Simulation summary

rhombohedral HgHfF6 [R-3, no. 148] | PBEsol (remark: without LO-TO splitting) | highest Γ-point phonon frequency 627 1/cm
trigonal IrAg2CuAl4 [P3m1, no. 156] | r2SCAN (remark: without LO-TO splitting) | highest Γ-point phonon frequency 380 1/cm
rhombohedral silver gallium telluride [R3m, no. 160], with the lattice vectors of AgInTe2 | PET-OMat-S (machine-learned potential) (remark: without LO-TO splitting) | highest Γ-point phonon frequency 182 1/cm
trigonal BaYPd2Ga2 [P-3m1, no. 164] | PBEsol (remark: without LO-TO splitting) | highest Γ-point phonon frequency 192 1/cm
orthorhombic Nb2PdSi2 [Immm, no. 71] | r2SCAN (remark: without LO-TO splitting) | highest Γ-point phonon frequency 488 1/cm
ScAs3S6 [R3m] | PET-OMAD-S+D3(BJ) (machine-learned potential) (remark: without LO-TO splitting) | highest Γ-point phonon frequency 382 1/cm
orthorhombic carbon dioxide [Ibam, no. 72] | PBEsol (remark: without LO-TO splitting) | highest Γ-point phonon frequency 1272 1/cm; vs lab value: CO2 (alpha-CO2 (cubic), Pa-3): highest zone-centre phonon = 2344 cm⁻¹ (film, 65 K, infrared transmission spectroscopy)
Ca2Cu2Sn [Cmmm], on the lattice of Y2Cu2Sn | r2SCAN (remark: without LO-TO splitting) | highest Γ-point phonon frequency 213 1/cm
orthorhombic Ge7Sn3 [Imm2, no. 44] | r2SCAN (remark: without LO-TO splitting) | highest Γ-point phonon frequency 266 1/cm
hexagonal SnGe [P63mc, no. 186] | PBEsol (remark: without LO-TO splitting) | highest Γ-point phonon frequency 232 1/cm
trigonal CsGeO6I [P312, no. 149] | HSE06 (remark: without LO-TO splitting) | highest Γ-point phonon frequency 734 1/cm
InGaSe2I2 [Cm] | PET-OMat-S+D3(BJ) (machine-learned potential) (remark: without LO-TO splitting) | highest Γ-point phonon frequency 251 1/cm